Calculations on In2Sb2SeTe5 in Pm, monoclinic (at the lattice parameters of As2Sb2SeTe5) with PBE+D3(BJ) (remark: doubtful) yield a DOS within ~0.2 eV of EF of 0.195 states/eV per atom. With DFT-PBE, we obtain for ScGa3O6 in R3, rhombohedral a direction-averaged hole mass mh (harmonic mean) of 1.937 mₑ. With MACE-MPA-0+D3(BJ) (machine-learned potential), we obtain for GdGa3O6 in Cm, monoclinic a heat of formation of -2.41 eV atom⁻¹. With DFT-r2SCAN, we obtain for Mn2AsPO8 in Pc, monoclinic a net spin moment of 0.67 Bohr magnetons per atom. Calculations on Ge3Si3N8 in P-6 (+2.4% biaxial strain in the (0001) plane, other dimensions held) with DFT-PBEsol yield a static dielectric constant ε0 of 9.3. Calculations on KLaZr2O6 in Amm2 with DFT-PBE yield a volume of 14.5 Å³ per atom. Calculations on rock-salt TiN with LAK yield a volume of 9.8 Å³ per atom. As measured, it has a volume of 9.49 Å³/atom (diffraction). Calculations on hexagonal close-packed Zr with DFT-PBEsol yield a DOS within ~0.2 eV of EF of 1.022 states/eV per atom, a Fermi-surface average of vF of 3.343 10⁵ m/s, a G_Hill of 31.49 GPa, a VRH-averaged elastic modulus E of 85.39 GPa, an elastic stiffness constant C11 of 144.7 GPa and an elastic stiffness constant C12 of 70.42 GPa. In experiments on it, the shear modulus is 34 GPa (polycrystal), the Young's modulus is 94.5 GPa (hexagonal, 298 K), the C11 is 143.4 GPa (hcp, single crystal, 298 K) and the C12 is 72.8 GPa (hcp, single crystal, 298 K). With PBE+U, we obtain for SrCaZr2O6 in P4/mmm (remark: doubtful) a direction-averaged hole mass mh (harmonic mean) of 1.305 mₑ. With PET-OMat-S (machine-learned potential), we obtain for Mn2PI in P3m1, trigonal (remark: not the ground state; doubtful: it relaxed to a cell whose proportions differ from the given one's by over 8%) an elastic stiffness constant C44 of 1.62 GPa, a Poisson's ratio (Voigt–Reuss–Hill average) of 0.387, a polycrystalline P-wave velocity of 2.377 km s⁻¹, a vt (polycrystal) of 1.022 km s⁻¹ and a Debye temperature (elastic) of 115.5 K. With PBE+D3(BJ), we obtain for HfZrS4 in P-3m1, trigonal a computed minimum direct band gap of 1.442 eV. Calculations on SnSi4 in Cm, monoclinic (-2.4% equibiaxial strain in (001)) with HSEsol yield a computed band gap Eg of 0.17 eV. With GFN1-xTB (tight binding), we obtain for GaB3N2P2 in Imm2, orthorhombic an electron effective mass m* of 1.22 mₑ. Calculations on ScGaAlN3 in Imm2, orthorhombic with DFT-PBEsol yield an electron effective mass m* of 0.48 mₑ. Calculations on Ta2NbW2C5 in C2/m, monoclinic (-0.75% [001] uniaxial strain) with DFT-r2SCAN yield a volume of 10.9 Å³ per atom. With DFT (LDA), we obtain for CdZnTe2 in R-3m, rhombohedral a DOS within ~0.2 eV of EF of 0.443 states/eV per atom and a Fermi-surface average of vF of 5.839 10⁵ m/s.